DFT results

[r²SCAN+rVV10] Ti₃Te₄ (R3̄m): V/N = 25.8 Å^3/atom
[TPSS] ordered PbSe₀.₅S₀.₅ (P4/mmm), +1.5% (001) biaxial strain: V/N = 28.8 Å^3/atom
[DFT (r2SCAN)] BaAgPO₄ (P4̄2c): V/N = 19.6 Å^3/atom
[DFT (r2SCAN)] NaAu₃ZrSe₂S₂ (Cmm2) (remark: doubtful: two programs disagree under PBEsol): V/N = 25.4 Å^3/atom
[DFT (PBEsol)] ordered Nb₂W₂.₅Mo₀.₅ (P4/mmm), [100] axis strained uniaxially by -1.6%: V/N = 16.2 Å^3/atom
[DFT (PBEsol)] palmierite-type Ba₃Nb₂O₈: V/N = 17.1 Å^3/atom [experiment: volume 17.29 Å³/atom (diffraction)]
[r²SCAN+rVV10] CdGeI₄ (C2/m), external pressure of 6 GPa: V/N = 30.0 Å^3/atom
[rVV10] L21 TiCo₂Al: V/N = 12.5 Å^3/atom